* monoclinic Eu$_{2}$Ta$_{2}$O$_{7}$Cl$_{2}$ (C2/m): r2SCAN density 7.49 g/cm³, energy above competing phases 5 meV/atom, cohesive energy 6.32 eV/atom
* tetragonal LaRhAsO (P4/nmm): r2SCAN energy of formation -2.18 eV/atom
* Mn4WN5 (P21): r2SCAN calculated least direct gap 0.38 eV
* cubic Sr$_{2}$TiGeO$_{6}$ (Fm-3m): r2SCAN calculated least direct gap 3.17 eV
* monoclinic LaCuTeSe (P2$_{1}$/c): PBE volume 25.3 Å³/atom
* LiRhGa2 (Fm-3m): PBE volume 14.0 Å³/atom; vs experiment: volume = 13.55 Å³/atom (diffraction)
* tetragonal CuCo$_{2}$O$_{4}$ (I4$_{1}$/amd): a Pourbaix diagram (r²SCAN+U, with tabulated energies of ions and oxides) largest share of its atoms other than O and H that dissolve or leave as gas at pH 14 from 0.6 to 1.5 V 33 %, volume of the solids with oxygen that it turns into where it is least stable at pH 14 from 0.6 to 1.5 V, over its own 0.6, largest driving force to decompose in water at pH 14 from 0.6 to 1.5 V 0.08 eV per atom
* monoclinic FeO (P2$_{1}$/c): r²SCAN+U volume 10.3 Å³/atom; vs experiment: FeO (R-3m): volume = 10.04 Å³/atom (12 K, diffraction)
* stannite Cu$_{2}$MnSnS$_{4}$ (I-42m): PBE volume 20.7 Å³/atom
* tetragonal PdV$_{4}$S$_{8}$ (I-4m2): r2SCAN energy of formation -0.98 eV/atom
* Ac2FeAlO6 (Fm-3m): r²SCAN+U net moment 0.00 μB/atom
* triclinic Ba$_{2}$H$_{4}$P$_{2}$O$_{6}$(HPO$_{3}$) (P1): r2SCAN volume 14.1 Å³/atom
* cubic Rb$_{2}$LiUH$_{6}$ (Fm-3m): r2SCAN net moment 0.00 μB/atom
* orthorhombic MnPO$_{4}$ (Cmcm): r2SCAN net moment 0.67 μB/atom
* monoclinic Ga$_{2}$O(SO$_{4}$)F$_{2}$ (Cc): r2SCAN density 4.24 g/cm³, cohesive energy 4.43 eV/atom
* trigonal Cu$_{3}$MnO$_{6}$ (P-3m1): r²SCAN+U largest atomic moment 2.78 μB, magnetisation 0.40 T, size of the spin polarisation at Fermi level 98 %, lead of parallel spins over the best other order 22 meV per magnetic atom
* tetragonal K$_{2}$IrBr$_{6}$: r2SCAN density 4.53 g/cm³, energy above competing phases -25 meV/atom, cohesive energy 2.97 eV/atom
* tetragonal YFe$_{4}$Si$_{4}$ (P4/nmm), spin polarisation off: r2SCAN bulk modulus 189 GPa
* monoclinic MgIO$_{4}$(IO$_{3}$) (C2): HSE06 calculated band gap 2.47 eV
* trigonal HfBBi (P-3m1): r²SCAN+D4 energy of formation -0.60 eV/atom
* cubic CrS$_{2}$ (Pa-3): PBE energy of formation -0.51 eV/atom
* rhombohedral LiBrO$_{3}$ (R3m): r2SCAN net moment 0.00 μB/atom
* LiTi5Sn3 (P-62m): PBE energy of formation -0.32 eV/atom
* monoclinic LiMgMnTe$_{3}$ (Cm): r2SCAN energy of formation -0.73 eV/atom
* monoclinic RbClO$_{4}$ (C2/m): HSE06 calculated band gap 7.72 eV
* monoclinic Si$_{2}$H$_{6}$ClF (Pc): r²SCAN+D4 net moment 0.00 μB/atom
* hexagonal CrB$_{2}$ (P6$_{3}$/mmc): r2SCAN density 5.06 g/cm³, energy above competing phases 173 meV/atom, cohesive energy 5.47 eV/atom, states at Fermi level 0.16 per eV per atom; vs experiment: CrB2 (AlB2 type, P6/mmm): density = 5.16 g/cm³ (X-ray density)
* tetragonal LaVO$_{4}$ (I4$_{1}$/amd): r²SCAN+U volume 15.2 Å³/atom; vs experiment: LaVO4 (P21/c): volume = 13.90 Å³/atom (293 K, diffraction)
* MnAl$_{2}$O$_{4}$ spinel (Fd-3m): r2SCAN shear modulus 83 GPa, Young's modulus 218 GPa; vs experiment: shear modulus = 88.7 GPa (single crystal, Brillouin scattering)
* Bi2ThO4Se (P4/mmm): r2SCAN energy of formation -2.19 eV/atom
* rhombohedral TlPF$_{6}$ (R-3m): r²SCAN0 calculated least direct gap 8.56 eV, density 4.81 g/cm³, energy above competing phases -155 meV/atom; vs experiment: TlPF6 (phase not stated): density = 4.6 g/cm³ (298 K)
* K7Mn2O6Br3 (P-6): r2SCAN density 2.25 g/cm³, energy above competing phases 33 meV/atom, cohesive energy 3.77 eV/atom